{"compound": "K4HgAsP", "space_group": "R3m", "method": "AM05", "formation energy from the elements [eV/atom]": -0.46}
{"compound": "Li2TaNbO6", "space_group": "C2", "method": "MACE-MPA-0+D3(BJ) (machine-learned potential)", "formation energy from the elements [eV/atom]": -2.72}
{"compound": "cubic Ag", "space_group": "Fm-3m", "system": "Mn_Ag defect, 1 in 27", "method": "GGA-PBE", "net μ_spin per cell [μ_B]": 4.774, "largest local spin magnetic moment μ_spin [μ_B]": 4.213}
{"compound": "hexagonal Gd₂O₃", "space_group": "P-3m1", "method": "r²SCAN", "largest local spin magnetic moment μ_spin [μ_B]": 6.749}
{"compound": "trigonal NbSiC₂", "space_group": "P3m1", "system": "(11-20)-oriented surface, 9.7 Å film", "method": "SevenNet-l3i5 (machine-learned potential)", "surface energy per unit area [J m⁻²]": 1.54}
{"compound": "cubic MgCdAl₄O₈", "space_group": "F-43m", "method": "MACE-MPA-0+D3(BJ) (machine-learned potential)", "B0 [GPa]": 187}
{"compound": "cubic Cu", "space_group": "Fm-3m", "system": "(001)-oriented surface, 5.3 Å film", "method": "GGA-PBEsol", "electronic density of states near the Fermi level (within about 0.2 eV) [states/eV per atom]": 0.318}
{"compound": "zincite (ZnO)", "method": "GGA-PBE", "lattice constant a [Å]": 3.281, "unit-cell edge length c [Å]": 5.294, "mass density [g cm⁻³]": 5.477, "mean nearest-neighbour distance [Å]": 1.999, "minimum interatomic distance [Å]": 1.999, "measured": "a = 3.25, c = 5.204 Å (bulk), density = 5.68 g/cm³ (hexagonal (6mm), single crystal)"}
{"compound": "metacinnabar (HgS)", "system": "(110)-oriented surface, 16.7 Å film", "method": "PBEsol+D3(BJ)", "calculated min. direct gap [eV]": 0.451, "measured": "HgS (F-43m): optical gap = 0.54 eV (film, absorption edge from transmission and reflection)"}
{"compound": "orthorhombic GaAl₂Sb₃", "space_group": "Imm2", "system": "(010)-oriented surface, 19.8 Å film", "method": "HSE06@PBE", "electron affinity (EA) [eV]": 3.85}
{"compound": "gamma''-FeN", "system": "(110)-oriented surface, 7.5 Å film", "method": "r²SCAN", "electronic density of states near the Fermi level (within about 0.2 eV) [states/eV per atom]": 0.517}
{"compound": "rhombohedral CdHgSSe", "space_group": "R3m", "method": "revPBE+D3(BJ)", "calculated band gap Eg [eV]": 0.00}
{"compound": "orthorhombic PdCuSn₂", "space_group": "Pnnm", "method": "GGA-PBE", "electronic density of states near the Fermi level (within about 0.2 eV) [states/eV per atom]": 0.383}
{"compound": "chalcopyrite-type ZnSiP₂", "system": "(110)-oriented surface, 5.7 Å film", "method": "GGA-PBE", "electron affinity (EA) [eV]": 5.14}
{"compound": "monoclinic TiCrV₂O₈", "space_group": "C2/m", "method": "r²SCAN", "remark": "doubtful: it includes the strain energy of another functional's geometry", "formation energy from the elements [eV/atom]": -2.68}
{"compound": "Al2O3", "space_group": "R-3", "system": "(11-20) surface, 9.7 Å film", "method": "LDA", "electron affinity (EA) [eV]": 4.17, "measured": "Al2O3 (phase not stated): electron affinity = 1.92 eV"}
{"compound": "tetragonal Cu₄TiP₂As₂", "space_group": "P4/mmm", "system": "v_Ti⁰ defect, 36-atom cell, from the pure elements", "method": "PET-OMat-S (machine-learned potential)", "defect formation enthalpy ΔHf [eV]": 3.10}
{"compound": "monoclinic Mg₃CdZn₄O₈", "space_group": "Pm", "method": "HSE06@PBE", "calculated maximum gap around the Fermi energy [eV]": 3.027, "calculated HOMO-LUMO energy gap ΔEHL [eV]": 3.027}
{"compound": "rhombohedral SnGe₃Se₂Te₂", "space_group": "R3m", "system": "v_Se⁰ defect (next to 3 Ge and 3 Sn), 32-atom cell", "method": "B3LYP", "remark": "doubtful", "calculated maximum gap around the Fermi energy [eV]": 0.564}
{"compound": "trigonal Cd₃SSe₂", "space_group": "P-3m1", "method": "MACE-MPA-0 (machine-learned potential)", "formation energy from the elements [eV/atom]": -0.49}
{"compound": "HgZnSeTe", "space_group": "P3m1", "method": "PET-OMAD-S (machine-learned potential)", "frequency of the lowest Γ-point optical mode (negative values denote imaginary frequencies) [cm-1]": 27.45}
{"compound": "HfO2", "space_group": "Pca21", "system": "(100) surface, 5.2 Å film", "method": "GGA-PBEsol", "E_vac − E_VBM [eV]": 7.42}
{"compound": "tetragonal GeSc₂Te₄", "space_group": "I-4m2", "system": "(100)-oriented surface, 8.7 Å film", "method": "GGA-PBEsol", "E_vac − E_VBM [eV]": 4.68}
{"compound": "sinoite (Si₂N₂O)", "system": "(010)-oriented surface, 11.1 Å film", "method": "GGA-PBEsol", "remark": "doubtful: it includes the strain energy of another functional's geometry", "surface energy per unit area [J m⁻²]": 2.17}
{"compound": "BiSbSe2Te", "space_group": "R-3m", "system": "sheet, 2 layers", "method": "HSE", "calculated min. direct gap [eV]": 1.078, "measured": "bulk BiSbSe2Te (tetradymite solid solution, R-3m): band gap = 0.3 eV (77 K, scanning tunneling spectroscopy)"}
{"compound": "orthorhombic In₂GaSb₃", "space_group": "Imm2", "method": "GGA-PBEsol", "remark": "without LO-TO splitting", "highest-frequency Γ mode without LO–TO splitting [cm-1]": 204}
{"compound": "cubic SrTiO₃", "space_group": "Pm-3m", "method": "HSE03", "calculated band gap Eg [eV]": 3.07, "measured": "band gap = 3.1 eV (perovskite, indirect)"}
{"compound": "zinc-blende ZnSe", "space_group": "F-43m", "method": "GGA-PBEsol", "mean atomic volume [Å³/atom]": 22.4, "measured": "volume = 22.55 Å³/atom (diffraction)"}
{"compound": "CsKMg2F6", "space_group": "Fm-3m", "method": "vdW-DF-C09", "B0 [GPa]": 78}
{"compound": "orthorhombic W₂S₃Te", "space_group": "Pmn2₁", "system": "nanosheet, 2 layers", "method": "LDA", "remark": "doubtful", "electron affinity (EA) [eV]": 5.27}
{"compound": "tetragonal BaSrInTaO₆", "space_group": "I4/mmm", "method": "GGA-PBE", "remark": "doubtful", "electron effective mass m* [mₑ]": 0.46}
{"compound": "trigonal CrMnTe₂", "space_group": "P-3m1", "system": "(10-10)-oriented surface, 7.1 Å film", "method": "GGA-PBE", "E_vac − EF [eV]": 4.35}